Be-V compound Be<sub>12</sub>V [I4/mmm, tetragonal], (001)-plane biaxial strain: -0.5%
functional: GGA-PBEsol
out-of-plane strain ε<sub>⊥</sub> for the (001) orientation: 0.167 %

In<sub>4</sub>PAs<sub>2</sub>Sb [Cm, monoclinic], (001)-plane biaxial strain: -1.5%
functional: MACE-MPA-0 (machine-learned potential)
average volume per atom: 29.9 Å³/atom

silica [Pna2<sub>1</sub>, orthorhombic]
functional: non-SCC DFTB (tight binding)
lowest q = 0 optical phonon frequency ν<sub>opt</sub> (minus sign if imaginary): 96.98 cm-1

nickel
functional: PBE+rVV10L
magnetization M: 0.61 Bohr magnetons per atom
experiment: saturation moment per atom 0.61 μB (fcc)

SrAl2ZrO6 [Imm2], at 6 GPa
functional: GGA-PBEsol
electron effective mass m*: 1.15 m₀

InGa3Se3S [P3m1], +2.25% biaxial strain in the (0001) plane
functional: PBE+D3(BJ)
calculated E<sub>g</sub> (direct): 0.311 eV

Ga<sub>3</sub>AlP<sub>3</sub>As [Cm, monoclinic], (001)-plane biaxial strain: +3%
functional: GGA-PBE
calculated E<sub>g</sub> (direct): 0.926 eV

ZrS2, sheet, +1.5% biaxial strain in its plane
functional: GGA-PBEsol
lowest q = 0 optical phonon frequency ν<sub>opt</sub> (minus sign if imaginary): 63.89 cm-1

C14 ZrFe<sub>2</sub> [P6<sub>3</sub>/mmc, hexagonal], 4.5 GPa
functional: GGA-PBE
average volume per atom: 14.1 Å³/atom
experiment: ZrFe2 (Fd-3m) at ambient pressure: volume 14.83 Å³/atom (diffraction)

cobalt nickel silicide (CoNiSi<sub>4</sub>) [R-3m, rhombohedral], ε_[11-20] = -0.75%, uniaxial
functional: r²SCAN
remark: doubtful: it includes the strain energy of another functional's geometry
elastic strain energy: -0.755 meV atom⁻¹

LaRu4P12 [Im-3], -1.5% biaxial strain in the (001) plane
functional: GGA-PBE
average volume per atom: 15.4 Å³/atom

Si<sub>3</sub>Ge<sub>2</sub>Sn [P3m1, trigonal], (0001)-plane biaxial strain: -0.5%
functional: DFT-LDA
lowest q = 0 optical phonon frequency ν<sub>opt</sub> (minus sign if imaginary): 59.17 cm-1

barium hafnium zirconium oxide (Ba<sub>4</sub>HfZr<sub>3</sub>O<sub>12</sub>) [Im-3m, cubic]
functional: MACE-MPA-0 (machine-learned potential)
average volume per atom: 15.3 Å³/atom

In<sub>4</sub>Te<sub>2</sub>SeS [Pm, monoclinic]
functional: PBE0
calculated E<sub>g</sub>: 1.93 eV

Si<sub>3</sub>C<sub>2</sub> [R3m, rhombohedral]
functional: rev-vdW-DF2
average volume per atom: 11.9 Å³/atom

LiNbO3-type magnesium metasilicate, (0001)-plane biaxial strain: -1.2%
functional: MACE-MPA-0 (machine-learned potential)
elastic strain energy: 4.320 meV atom⁻¹
average in-plane normal stress (+ tensile, − compressive): -6.775 GPa

Zn<sub>3</sub>CdS<sub>2</sub>SeTe [Cm, monoclinic], (001)-plane biaxial strain: +1%
functional: Stillinger-Weber (force field)
average volume per atom: 24.2 Å³/atom

Hf-Co-Ni compound Hf<sub>5</sub>Co<sub>4</sub>Ni [P4/mmm, tetragonal], (001)-plane biaxial strain: +2%
functional: PET-OMat-S (machine-learned potential)
average volume per atom: 16.1 Å³/atom

Zn<sub>3</sub>GeO<sub>4</sub> [R3m, rhombohedral], (0001)-plane biaxial strain: +1.5%
functional: vdW-DF2
calculated E<sub>g</sub>: 0.00 eV

sodium bismuth titanate [P4mm, tetragonal], (001)-plane biaxial strain: +1%
functional: PW91
calculated E<sub>g</sub>: 2.30 eV
experiment: unstrained Na0.5Bi0.5TiO3 (alloy, R3c): optical gap 3.03 eV (ceramic, direct-gap Tauc extrapolation, UV-visible Tauc plot)

Si<sub>5</sub>Ge<sub>2</sub>Sn<sub>3</sub> [Cm, monoclinic], (001)-plane biaxial strain: +1%
functional: PET-OMat-S (machine-learned potential)
average volume per atom: 25.4 Å³/atom

Ag-Cu-Sn compound Ag<sub>2</sub>CuSn [Pmn2<sub>1</sub>, orthorhombic], (001)-plane biaxial strain: -0.5%
functional: r²SCAN
lattice parameter a: 4.619 angstrom
b: 4.983 angstrom
lattice parameter c: 5.988 angstrom
mass per unit volume: 9.591 g/cc
mean distance to the closest neighbouring atom: 2.821 angstrom
minimum first-shell coordination distance d<sub>min</sub> of Ag: 2.813 angstrom

NbWS<sub>2</sub>Se<sub>2</sub>, two-dimensional crystal, isotropic in-plane strain of +0.75%
functional: GGA-PBE
remark: doubtful
work function φ: 5.31 eV

Ti2MoAlC2 [P63mc], -3% biaxial strain in the (11-20) plane
functional: PET-OMat-S (machine-learned potential)
elastic strain energy: 29.13 meV atom⁻¹
average in-plane normal stress (+ tensile, − compressive): -12.94 GPa

zinc beryllium nitride (ZnBe<sub>2</sub>N<sub>2</sub>) [P-3m1, trigonal]
functional: PET-MAD-S 1.6 (machine-learned potential)
average volume per atom: 7.7 Å³/atom

Hf-Mn-Ni compound Hf<sub>2</sub>Mn<sub>3</sub>Ni [P6<sub>3</sub>/mmc, hexagonal]
functional: GGA-PBE
formation energy per atom: -0.30 eV/atom

Ti2BiAlO6 [P4/mmm], at 10 GPa
functional: MACE-MPA-0 (machine-learned potential)
average volume per atom: 11.6 Å³/atom

lead hafnium zirconium oxide (Pb<sub>2</sub>HfZrO<sub>6</sub>) [P4/mmm, tetragonal]
functional: GGA-PBEsol
calculated E<sub>g</sub>: 2.37 eV

lutetium tantalate [P-4m2, tetragonal], 6 GPa
functional: PET-OMat-S (machine-learned potential)
average volume per atom: 10.9 Å³/atom
experiment: LuTaO4 (P2/c) at ambient pressure: volume 11.92 Å³/atom (diffraction)

yttrium scandium indium nitride (Y<sub>3</sub>Sc<sub>2</sub>InN<sub>6</sub>) [P3m1, trigonal]
functional: PET-OMat-S (machine-learned potential)
remark: without LO-TO splitting
highest optical phonon frequency at Γ: 577 cm-1

indium gallium aluminum antimonide (In<sub>2</sub>GaAl<sub>2</sub>Sb<sub>5</sub>) [Cm, monoclinic], (001)-plane biaxial strain: -3%
functional: PET-MAD-S 1.6 (machine-learned potential)
elastic strain energy: 13.83 meV atom⁻¹
average in-plane normal stress (+ tensile, − compressive): -2.432 GPa

titanium indium oxide (Ti<sub>3</sub>InO<sub>6</sub>) [R3, rhombohedral]
functional: PET-OMat-S (machine-learned potential)
average volume per atom: 11.4 Å³/atom